AlAg [R-3m], starting from the CuPt-type structure
functional: PW91
density of states within about 0.2 eV of the Fermi energy: 0.343 states/eV per atom

Al<sub>5</sub>Ni<sub>2</sub>CoRu [Pmm2], at 16 gigapascals
functional: PBEsol
density of states within about 0.2 eV of the Fermi energy: 0.842 states/eV per atom
electron spin polarization in an energy window around E<sub>F</sub>: -9.93 %

BaNCTeCl [P2<sub>1</sub>/m], biaxially strained by -2.4% in the (100) plane
functional: PET-OMat-S (machine-learned potential)
strain-induced change in total energy: 2.672 meV per atom
mean in-plane stress σ<sub>∥</sub> (positive = tensile): -0.723 GPa

wurtzite BN, +2% [0001] uniaxial strain
functional: r²SCAN
ε(0): 7.0
experiment: unstrained BN (phase not stated): static permittivity 7.1

LaCrGe3 [P63/mmc]
functional: PBEsol
net magnetic moment μ: 0.24 μB per atom
experiment: saturation moment per atom 0.25 μB (hexagonal)

SeBr<sub>4</sub> [P2<sub>1</sub>2<sub>1</sub>2<sub>1</sub>]
functional: HSE06
calculated VBM–CBM gap: 2.22 eV

HfWS<sub>2</sub>Te<sub>2</sub> [P-6m2]
functional: HSE06
calculated VBM–CBM gap: 0.00 eV

Fe2CoNi [P4/mmm], -0.5% biaxial strain in the (001) plane
functional: LDA
net magnetic moment μ: 1.14 μB per atom

AlB<sub>3</sub>N<sub>2</sub>P<sub>2</sub> [R3m], at 3 gigapascals
functional: GFN1-xTB (tight binding)
remark: doubtful: the gap is so narrow that the bands may be inverted
direction-averaged hole mass m<sub>h</sub> (harmonic mean): 0.309 m0

MnSe [Fm-3m], at 3 gigapascals
functional: PBEsol
density of states within about 0.2 eV of the Fermi energy: 0.627 states/eV per atom
Fermi-surface average of v<sub>F</sub>: 5.673 10⁵ m/s
electron spin polarization in an energy window around E<sub>F</sub>: -26.73 %
polycrystalline shear modulus in the Voigt-Reuss-Hill approximation: 40.41 GPa
Young's modulus (Voigt–Reuss–Hill average): 101.0 GPa
elastic constant C<sub>11</sub>: 164.9 GPa

Al<sub>3</sub>ScO<sub>6</sub> [R3], biaxially strained by -1% in the (0001) plane
functional: LDA
direction-averaged hole mass m<sub>h</sub> (harmonic mean): 2.646 m0

Pb<sub>2</sub>GeSn [P3m1]
functional: PBE
density of states within about 0.2 eV of the Fermi energy: 0.413 states/eV per atom

CuAlTe2 [I-42d], +2.4% uniaxial strain along [110], other dimensions held
functional: PBE
strain-induced change in total energy: 4.138 meV per atom
longitudinal stress in uniaxial tension (+) or compression (−): 1.982 GPa

NbMoGe2Si2 [F222], -2.25% uniaxial strain along [100]
functional: CHGNet 0.3.0 (machine-learned potential)
strain-induced change in total energy: 1.678 meV per atom
longitudinal stress in uniaxial tension (+) or compression (−): -1.483 GPa

CSi<sub>3</sub>O<sub>8</sub> [Cmmm]
functional: PBE
direction-averaged hole mass m<sub>h</sub> (harmonic mean): 1.466 m0

AlInN<sub>2</sub> [R-3m]
functional: GW (G₀W₀@PBE)
calculated minimum direct band gap: 2.982 eV
experiment: Al0.5In0.5N (alloy, wurtzite, P63mc): optical gap 2.56 eV (film, sputtered on sapphire, degenerate n-type 10^20-10^21 cm-3, Burstein-Moss shifted)

tetradymite-type Sb<sub>2</sub>SeTe<sub>2</sub>
functional: rev-vdW-DF2
softest optical mode frequency at q = 0 (negative if unstable): 46.35 cm^-1

bcc Cr
functional: optB88-vdW
remark: doubtful
elastic constant C<sub>44</sub>: 112.6 GPa
isotropic Poisson ratio (VRH): 0.286
longitudinal sound speed in the polycrystalline material: 7.813 km s⁻¹
transverse sound velocity v<sub>t</sub> of the polycrystalline aggregate: 4.275 km s⁻¹
θ<sub>D</sub> from elastic constants: 628.9 K
experiment: C44 100.7 GPa (bcc, 300 K), Poisson's ratio 0.21 (polycrystal, 295 K), longitudinal speed of sound 6.61 km/s (at 293 K), transverse speed of sound 4.005 km/s (polycrystal, 293 K), Debye temperature 630 K (calorimetric, low-temperature limit)

InCuNi [P6<sub>3</sub>/mmc]
functional: PBE
calculated VBM–CBM gap: 0.00 eV

PbAl2HfO6 [P4/mmm], at 6 GPa
functional: r²SCAN
average volume per atom: 9.8 Å3/atom

AlGaInN<sub>3</sub> [P3m1]
functional: PBEsol
cell length a: 3.264 angstrom
c lattice constant: 16.07 angstrom
crystal density: 5.678 g/cm^3
avg. NN distance r<sub>NN</sub>: 1.947 angstrom

β-Co
functional: LDA
remark: doubtful
density of states within about 0.4 eV of the Fermi energy: 2.271 states/eV per atom

WHfO<sub>4</sub> [Pmn2<sub>1</sub>]
functional: PET-OMat-S (machine-learned potential)
remark: doubtful: it relaxed to a cell whose proportions differ from the given one's by over 8%
average volume per atom: 12.5 Å3/atom

AlBNAs [P-6m2]
functional: PET-OMat-S+D3(BJ) (machine-learned potential)
remark: without LO-TO splitting
highest Γ-point phonon frequency: 942 cm^-1

ZnHgSe<sub>2</sub> [P3m1], at 1 gigapascals
functional: PBE
average volume per atom: 26.5 Å3/atom

Nb<sub>2</sub>TiHfN<sub>4</sub> [P2/m], biaxially strained by -1.5% in the (001) plane
functional: MACE-MPA-0 (machine-learned potential)
average volume per atom: 10.7 Å3/atom

NbZr<sub>2</sub>Hf<sub>2</sub>C<sub>3</sub>N<sub>2</sub> [Imm2], (100) plane strained biaxially by -4.5%, remaining dimensions unchanged
functional: r²SCAN
calculated VBM–CBM gap: 0.00 eV

L11 PtCu [R-3m], +2% biaxial strain in the (0001) plane
functional: PBE
remark: doubtful
strain-induced change in total energy: 11.46 meV per atom

InPd<sub>2</sub>P [Pmn2<sub>1</sub>]
functional: PET-OMAD-S (machine-learned potential)
incompressibility: 130 GPa

CuAl2-type CrSb2 [I4/mcm], no spin
functional: AM05
remark: doubtful: it includes the strain energy of another functional's geometry
ΔE vs. ferromagnetic start: 129.5 meV per Cr atom

GaInSSe, atomically thin sheet, biaxially strained in plane by +0.5%
functional: PBE0@PBE
remark: doubtful
CBM depth below vacuum: 3.76 eV

MoW<sub>2</sub>NbSe<sub>8</sub> [Pmm2], -2.4% [001] uniaxial strain
functional: MS2
remark: doubtful: the average over energy may be far from the value at the Fermi level itself, and can even change the other way
density of states within about 0.4 eV of the Fermi energy: 0.266 states/eV per atom